| Formula | Space group | Case | Theory | Average volume per atom [Å^3/atom] | measured |
|---|---|---|---|---|---|
| orthorhombic CO4Si | C2221 | - | MACE-MPA-0 (machine-learned potential) | 10.6 | - |
| ScBN2 | Pmmn | - | rev-vdW-DF2 | 9.6 | - |
| tetragonal TaVSe5 (tantalum vanadium selenide) | I4mm | at 1.5 gigapascals | DFT-PBEsol | 35.0 | - |
| CdMgGa4O8 | F-43m | -1% biaxial strain in the (001) plane | DFT-PBEsol | 10.9 | - |
| MgCu2-type W2Zr | - | - | DFT-PBEsol | 18.1 | volume 18.36 Å³/atom (diffraction) |
| orthorhombic TaNbSb2 (tantalum niobium antimonide) | Imm2 | - | DFT (r2SCAN) | 21.2 | - |
| wurtzite SZn | - | - | DFT-PBEsol | 19.2 | volume 19.81 Å³/atom (diffraction) |
| trigonal S3SeTi2 | P3m1 | - | PBE+D3(BJ) | 19.0 | - |
| TaNbN2 | C2/m | - | DFT-PBE | 10.8 | - |
| antiperovskite Ca3OPb | Pm-3m | at 1 gigapascals | DFT-PBE | 22.8 | Ca3OPb (Pm-3m) at ambient pressure: volume 22.77 Å³/atom (diffraction) |
| tetragonal BaPbO2 (barium lead oxide) | P4/mmm | - | PBEsol+D3(BJ) | 18.6 | - |
| trigonal ZrMoN2 (zirconium molybdenum nitride) | P-3m1 | at 2.5 gigapascals | MACE-MPA-0 (machine-learned potential) | 11.3 | - |
| monoclinic PdSeTe | P21/c | +1.6% axial strain in the [001] direction | DFT-PBE | 23.1 | - |
| cubic CdNi3O4 (cadmium nickel oxide) | Pm-3m | - | PET-OMat-S (machine-learned potential) | 10.7 | - |
| hexagonal Ni3Pt intermetallic | P-6m2 | - | DFT-PBE | 12.5 | - |
| zinc blende BiGa | F-43m | biaxial ε∥ = -3%, (110) plane | RPBE | 34.1 | - |
| rhombohedral B2CS | R3m | at 4.5 gigapascals | DFT-PBEsol | 8.7 | - |
| hexagonal CoAg3 intermetallic | P-6m2 | biaxial ε∥ = -2%, (0001) plane | DFT-PBE | 15.8 | - |
| Cd6S3Te2Se | P31m | - | Stillinger-Weber (force field) | 28.1 | - |
| trigonal Al2BSb4Sc | P3m1 | - | PET-OMAD-S (machine-learned potential) | 26.9 | - |
| orthorhombic TiPdSi2 (titanium palladium silicide) | Pmn21 | -1% axial strain in the [001] direction | DFT-PBEsol | 14.1 | - |
| orthorhombic Ag4Bi intermetallic | Ccce | at 1.5 gigapascals | PW91 | 21.7 | - |
| tetragonal TaGe2 (tantalum germanide) | I4/mmm | +3% axial strain in the [100] direction | DFT (r2SCAN) | 16.4 | unstrained TaGe2 (P6222): volume 15.79 Å³/atom (diffraction) |
| tetragonal LaNbSe4 (lanthanum niobium selenide) | I41/a | biaxial ε∥ = -1%, (001) plane | PET-MAD-S 1.6 (machine-learned potential) | 28.3 | - |